Q: What does mBEEF give for Ga2AlN3 [I-4m2] (-2.25% biaxial strain in the (110) plane, other dimensions held)?
A: The computed electronic band gap is 3.22 eV.
Measurements on Ga2AlN3 (alloy, P63mc) find a band gap of 4.09 eV (film, photoluminescence peak).

Task: estimate the HISS result for ordered TaAs0.5P0.5 [Imm2, No. 44].
Answer: computed electronic band gap 0.00 eV

Task: estimate the hybrid DFT (HSE06) result for AgGa2Zn5 [I4/mmm].
Answer: computed electronic band gap 0.00 eV

Task: estimate the DFT-PBEsol result for PdPt2Sb2 [R-3m, No. 166] (+1% strain applied along the [1-100] axis).
Answer: computed electronic band gap 0.00 eV

Task: estimate the hybrid DFT (HSE06) result for ordered Mg0.5Zn0.5O [P-4m2, No. 115].
Answer: computed electronic band gap 3.70 eV
In experiments on Mg0.5Zn0.5O (alloy, P63mc), the band gap is 4.5 eV (film).

Task: estimate the DFT-PBEsol result for Rb2LiAsF6 [Fm-3m, No. 225].
Answer: computed electronic band gap 4.54 eV

Q: What does WC give for BaSrCuO2Se [I4/mmm] (+1.5% biaxial strain in the (001) plane)?
A: The computed electronic band gap is 0.00 eV.

Q: What does MS1 give for Pt5Zn [P4/mmm]?
A: The computed electronic band gap is 0.00 eV.

Task: estimate the hybrid DFT (HSE06) result for AgZr3 [I4/mmm, No. 139].
Answer: computed electronic band gap 0.00 eV

Q: What does HISS give for AgCu5 [P4/mmm] (at 20 GPa)?
A: The computed electronic band gap is 0.00 eV.

Q: What does SCAN0 give for CuScW2O8 [C2/c, No. 15]?
A: The computed electronic band gap is 3.01 eV.

Q: What does evGW@r2SCAN give for Cs4Si2As3P [Cm, No. 8]?
A: The computed electronic band gap is 2.53 eV.

Task: estimate the hybrid DFT (HSE06) result for In2Ga2PAs3 [P3m1, No. 156] (+3.6% strain applied along the [0001] axis).
Answer: computed electronic band gap 0.28 eV

Q: What does DD-PBE0 give for chalcopyrite silver aluminum diselenide [I-42d, No. 122]?
A: The computed electronic band gap is 2.18 eV.
As measured, it has a band gap of 2.55 eV (chalcopyrite).

Task: estimate the mBJ result for germanium oxide [Ama2, No. 40].
Answer: computed electronic band gap 6.50 eV
In the lab, GeO2 (rutile, P42/mnm) shows an optical gap of 5.35 eV (direct-allowed transition).

Q: What does DFT (LDA) give for Cs2SrCaBr6 [Fm-3m, No. 225]?
A: The computed electronic band gap is 3.91 eV.